Calculated properties

GGA-PBEsol gives BiHf2KO6 [Pmm2] (uniaxial ε_[100] = +3%, ε⊥ = 0) (remark: doubtful) a reciprocal of the direction-averaged inverse hole effective mass of 1.711 mₑ and a strain energy Es of 9.204 meV atom⁻¹.
CHGNet 0.3.0 (machine-learned potential) gives In2MoO6 [P42/mnm] a wavenumber of the lowest-lying optical phonon at the Brillouin zone centre (negative if imaginary) of 42.90 cm-1.
GGA-PBE gives Co10NdSi2 [P4/nmm] (remark: 4f levels left out) a calculated Eg sampled on the k-grid (possibly larger than the full-zone gap, set to 0 when less than 0.1 eV) of 0.00 eV.
AM05 predicts that NbO4Ta [Cmmm] (8 GPa) has a density of states within about 0.2 eV of the Fermi energy of 0.443 states/eV per atom.
PET-OMAD-S (machine-learned potential) predicts that PbSi [I-4m2] has a mean atomic volume of 23.6 Å^3/atom.
GGA-PBEsol predicts that AlB2GaN4 [P3m1] has a mean atomic volume of 8.4 Å^3/atom.
MACE-MPA-0 (machine-learned potential) predicts that MgZnSi2N4 [P21] (-1.5% uniaxial strain along [001]) has a strain energy Es of 1.893 meV atom⁻¹ and a uniaxial stress (tension positive) of -3.780 GPa.
rev-vdW-DF2 gives S7Sr3Ta2 [C2/m] (1 GPa) a calculated E_gap of 0.00 eV.
GGA-PBE gives AlIn5N4P2 [Cm] (uniaxial ε_[100] = +3.6%, ε⊥ = 0) an average distance from each atom to its closest neighbor of 2.193 angstrom, a shortest center-to-vertex distance in the Al coordination polyhedron of 1.902 angstrom and a longest Al bond length in the first coordination shell of 2.058 angstrom.
GGA-PBEsol predicts that defect chalcopyrite Al2HgSe4 (2 GPa) has an average electron effective mass of 0.16 mₑ.
r²SCAN gives O4SiSn [P2_1] (under uniaxial strain of +1.5% in the [001] direction) a calculated E_gap of 3.72 eV.
GGA-PBE predicts that diamond cubic elemental silicon [Fd-3m] (1.5 GPa) has a νH of 0.226, an isotropic aggregate VP of 8.835 km/s, a polycrystalline transverse sound velocity of 5.260 km/s and a Debye temperature (elastic) of 638.1 K. In experiments on Si (Fd-3m) at ambient pressure, the longitudinal speed of sound is 9.05 km/s. In experiments on Si (cubic, Fd-3m) at ambient pressure, the transverse speed of sound is 5.3 km/s. In experiments on Si (diamond cubic, Fd-3m) at ambient pressure, the Poisson's ratio is 0.28 (300 K, (100) orientation). In experiments on Si (diamond, Fd-3m) at ambient pressure, the Debye temperature is 658 K.
GGA-PBEsol predicts that Mn5O8 [C2/m] (under uniaxial strain of -3.6% in the [010] direction) (remark: doubtful: this method may have relaxed the cell to another structure than the given one) has a mean atomic volume of 9.8 Å^3/atom. When unstrained Mn5O8 (C2/m) is measured, the volume is 10.42 Å³/atom (diffraction).
GGA-PBEsol gives Cd2SeS [P-4m2] (+1.5% biaxial strain in the (001) plane) a calculated minimum direct energy gap of 0.641 eV.
LDA predicts that BaCdFP [P4/nmm] (+4.5% (001) biaxial strain) has an εzz (z normal to the (001) plane) of -5.470 %.
vdW-DF-cx gives GaBNSb [P-6m2] (on the lattice of AlBNSb) a wavenumber of the lowest-lying optical phonon at the Brillouin zone centre (negative if imaginary) of -266.4 cm-1.
GGA-PBEsol predicts that MgZn [P63/mmc] (+2% biaxial strain in the (0001) plane) (remark: doubtful) has a strain energy Es of 4.386 meV atom⁻¹.
HSEsol predicts that a 2D form of cadmium(II) fluoride (+0.8% uniaxial strain along the shortest lattice vector) has a calculated E_gap of 5.82 eV.
PET-OMAD-S (machine-learned potential) predicts that CsCl-type CsI [Pm-3m] (-2.4% biaxial strain in the (110) plane) has a mean atomic volume of 44.1 Å^3/atom. In experiments on unstrained CsI (Pm-3m), the volume is 47.62 Å³/atom (diffraction).
non-SCC DFTB (tight binding) gives silicon dioxide [P1] (+1% (001) biaxial strain) a strain energy Es of 0.895 meV atom⁻¹ and a mean in-plane stress σ∥ (positive = tensile) of 0.953 GPa.
GGA-PBEsol gives ZrO2 [P42/nmc] a mean atomic volume of 11.1 Å^3/atom. When ZrO2 (P42/nmc) is measured, the volume is 11.13 Å³/atom (diffraction).
GGA-PBE gives SnSi2Ge3 [I-4m2] (-1.5% biaxial strain in the (001) plane) a mean in-plane stress σ∥ (positive = tensile) of -1.804 GPa.
r²SCAN+D3(BJ)-ATM predicts that K3O8Ta [I-42m] (-1.5% (001) biaxial strain) (remark: without LO-TO splitting) has a highest optical phonon frequency at Γ of 907 cm-1. In the lab, unstrained K3O8Ta (I-42m) shows a highest zone-centre phonon of 833 cm⁻¹ (powder, room-temperature Raman).
GGA-PBEsol gives K3Ca2SbO6 [Fddd] (remark: doubtful) a reciprocal of the direction-averaged inverse hole effective mass of 2.634 mₑ.
SevenNet-0 (machine-learned potential) predicts that FeO6Sr2V [P4/mmm] has a mean atomic volume of 12.1 Å^3/atom.
SevenNet-0 (machine-learned potential) gives MgS2Se2Ti2 [C2/m] a ΔHf of -1.30 eV atom⁻¹.
r²SCAN predicts that Ge5Si3 [Pmm2] has a longest Ge bond length in the first coordination shell of 2.450 angstrom.
GGA-PBEsol predicts that Fe2Ni9Pt [Cmmm] (uniaxial ε_[100] = +1.6%, ε⊥ = 0) has a net magnetic moment μ of 0.95 μ_B/atom.
SevenNet-0 (machine-learned potential) predicts that La2ScLuO6 [Pm] has a K0 of 133 GPa.
LDA gives As2Cu3K3 [R-3m] (-1.5% (0001) biaxial strain) a calculated minimum direct energy gap of 0.949 eV.
PBE+U predicts that Fe4LuO7Sr [Cc] has a largest local magnetic moment (spin contribution) of 4.170 μB.
GGA-PBEsol predicts that NiPd2In [F-43m] (at 2 GPa) has an a-axis length of 6.155 angstrom, a volumetric mass density of 11.01 g/cm³, an average distance from each atom to its closest neighbor of 2.665 angstrom, a shortest center-to-vertex distance in the Pd coordination polyhedron of 2.665 angstrom, a longest Pd bond length in the first coordination shell of 2.665 angstrom and a relative change in volume ΔV/V0 of -1.126 %.